In the lab, SbAsO3 (P21/c) shows a volume of 16.22 Å³/atom (diffraction). stibioclaudetite (SbAsO₃) (P2₁/c, no. 14) was studied in r2SCAN+D4, where its volume equals 16.1 Å³ per atom.
Within r2SCAN meta-GGA, a Vac_C⁰ center in Ta₃ScC₄ (Cmmm, no. 65) is found to have a change of the net moment by a vacancy of 0.00 μB.
AgCuBa₃ (P2₁/m, no. 11) was studied in r2SCAN+rVV10, where its volume equals 42.6 Å³ per atom.
Sr2(O2)F2 (C2/m) was studied in r2SCAN meta-GGA, where its volume equals 15.5 Å³ per atom.
Within r2SCAN+rVV10, Bi₂Ca₃Te₆ (R3̄m, no. 166) is found to have a formation energy of -1.16 eV per atom.
Mg₁₆S₁₅Cl (I4̄3m, no. 217) was studied in r2SCANh, where its net magnetic moment equals 0.00 μB per atom.
Co₂Zr₅ (C2/c, no. 15) was studied in revTPSS, where its density equals 7.06 g/cm³ and its states at Fermi level equals 0.85 per eV per atom.
In experiments on Mg0.25Zn0.75S (alloy, P63mc), the band gap is 3.95 eV (film, 300 K, optical transmission). Within HSE06 hybrid DFT, ordered Mg₀.₂₅Zn₀.₇₅S (P4̄3m, no. 215) is found to have a calculated band gap of 3.63 eV.
Within r2SCAN meta-GGA, LiBa₄CuO₁₀C₂ (I4̄2m, no. 121) is found to have a volume of 14.1 Å³ per atom.
a MoZnB₄C₁₆N₁₆(0001) slab (P3̄m1, no. 164) was studied in r2SCAN+rVV10, where its surface energy equals 0.23 J/m².
La6CoSn2 (Amm2) was studied in r2SCAN meta-GGA, where its largest atomic moment equals 1.57 μB, its magnetisation equals 0.00 T, its size of the spin polarisation at Fermi level equals 0.00 % and its lead of parallel spins over the best other order equals -7 meV per magnetic atom.
In the lab, ZrC (Fm-3m) shows a bulk modulus of 206 GPa (298 K). Within r2SCAN+rVV10, rocksalt zirconium monocarbide (Fm3̄m, no. 225) is found to have a bulk modulus of 234 GPa.
A Niᵢ center in sinoite (disilicon dinitride oxide) was studied in the study of a defect (r2SCAN, against HSE06's band edges), where its defect's formation energy in mid-gap, under the growth that favours it equals 3.26 eV and its interstitial's formation energy in mid-gap, from its element equals 3.25 eV.
Within optB86b-vdW, N₈O₁₆Sb₇AsF₄₈ (Immm, no. 71) is found to have a net magnetic moment of 0.00 μB per atom.
In experiments on WC (P-6m2), the density is 15.5 g/cm³ (ceramic, typical value) and the cohesive energy is 8.31 eV per atom (hexagonal, atomization energy from thermochemical data at 298 K). δ-tungsten carbide was studied in r2SCAN meta-GGA, where its density equals 15.61 g/cm³, its energy above competing phases equals -172 meV/atom, its cohesive energy equals 7.97 eV/atom and its states at Fermi level equals 0.14 per eV per atom.
Rb2Pt(BrO3)6 (R-3) was studied in HSE06 hybrid DFT, where its calculated band gap equals 4.21 eV.